First-principles data

compound & space group & case & observed & method & remark & result \\
\hline
Bi4SnMg2 & #160 & - & - & r2SCAN & - & volume 31.7 Å³ per atom \\
In2Zn4LiNaTe8 & #81 & - & - & HSE06 & - & calculated band gap Eg 1.65 eV \\
NbAlO3 & #29 & (010) facet & - & r2SCAN & - & surface energy per unit area 1.65 J m-2 \\
InO & #139 & - & - & revTPSS & - & formation enthalpy -1.33 eV per atom \\
LaSrC4 & #13 & (10-1) facet & - & r2SCAN & - & work function φ 2.33 eV \\
Hg3Rb2Se2S2 & #60 & temperature: 300 & - & Boltzmann equation in r2SCAN & - & mean κ_lat at T = 300 K obtained by solving the phonon Boltzmann equation with r2SCAN force constants 0.41 W/(m K); lattice thermal conductivity along the least conductive direction at 300 K (BTE, r2SCAN) 0.34 W/(m K); κL,max/κL,min at 300 K (r2SCAN, BTE) 1.36; r2SCAN average phonon linewidth-to-frequency ratio at 300 K 6.5 %; wave-like tunneling fraction of the lattice thermal conductivity at 300 K calculated with r2SCAN 37 % \\
Ta2PtC & P63/mmc & - & - & r2SCAN & - & compression modulus 270 GPa \\
CdPo & #216 & - & - & r2SCAN+rVV10 & - & formation enthalpy -0.30 eV per atom \\
Ir4YCa & #186 & - & - & r2SCAN & - & volume 17.7 Å³ per atom \\
GeSe & #58 & - & - & r2SCAN+rVV10 & - & modulus of elasticity in shear 19 GPa; Young's modulus 47 GPa \\
A15 IrTi3 & - & - & - & r2SCAN & - & formation enthalpy -0.61 eV per atom \\
HgSbO3 & #12 & - & - & HSE06 & - & calculated direct band gap 2.21 eV; mass density 6.71 g/cm³ \\
Ge3Te2Se & #156 & (01-12) facet & - & r2SCAN & - & surface energy per unit area 0.20 J m-2 \\
Sr3In4Ga2As6 & P63mc & (10-10) surface & - & r2SCAN & - & work function φ 3.41 eV \\
SiP3H & #146 & - & - & r2SCAN & without LO-TO splitting & highest optical phonon frequency at Γ 2226 cm⁻¹ \\
La3NiRh2P3 & P63/mmc & - & - & r2SCAN & - & mass density 7.08 g/cm³; energy above the lowest-energy combination of other phases 12 meV atom⁻¹; E_coh 5.51 eV per atom; density of states at the Fermi energy 0.37 per eV per atom \\
Ta7HfGe8As7Se & #99 & - & - & r2SCAN, with independent particles & - & imaginary part of the film's refractive index at 365 nm 2.59; film n at 365 nm 3.97 \\
Zr2Hf7Mg5N14 & #12 & - & - & r2SCAN & - & mass density 9.16 g/cm³; energy above the lowest-energy combination of other phases 31 meV atom⁻¹; E_coh 6.43 eV per atom; density of states at the Fermi energy 0.18 per eV per atom \\
ordered Mg0.75Zn0.25O & #8 & - & - & r2SCAN+rVV10 & - & net magnetic moment μ 0.00 μ_B/atom \\
MoZr4Ge3 & #162 & - & - & phonons alone in PBEsol, at 300 K & - & electron mean free path λ (300 K) 3.3 nm \\
NaGa3N3H & P3m1 & - & - & HSE06 & - & volume 11.7 Å³ per atom \\
AlGaCu2O4 & #166 & - & CuAl0.5Ga0.5O2 (alloy, R-3m): band gap 2.84 eV (optical absorption) & HSE06 & - & calculated band gap Eg 2.88 eV \\
CuSn2S4 & Fd-3m & - & - & r2SCAN+rVV10, from the optical spectrum & - & free-carrier plasma energy 3.26 eV \\
Sr2AuScO4 & I4/mcm & - & - & r2SCAN & - & formation enthalpy -2.73 eV per atom \\
Ca2InGa & Fm-3m & (111) surface & - & PBEsol & perhaps lowered by a distortion & surface energy per unit area 0.81 J m-2 \\
InKSb3P & #11 & - & - & strained cells' levels (r2SCAN, without spin-orbit coupling) & - & deformation potential Ξ of the conduction band 3.7 eV \\
NiFe3 & #123 & - & - & r2SCAN & - & net magnetic moment μ 2.32 μ_B/atom \\
NiHoO3 perovskite & #14 & - & - & r2SCAN+U & 4f levels left out & calculated band gap Eg 0.37 eV \\
NiAs-type MgPo & #194 & - & - & HSE06 & - & calculated direct band gap 0.92 eV \\
MgCaLiNaP2 & #156 & - & - & r2SCAN & - & compression modulus 52 GPa \\
Th3P4-type Th3As4 & - & carriers: holes & - & full matrix elements in PBEsol, on HSE06's bands & - & full-matrix-element hole mobility 140 cm²/Vs \\
SnBe8Te10 & #17 & - & - & r2SCAN+rVV10 & - & net magnetic moment μ 0.00 μ_B/atom \\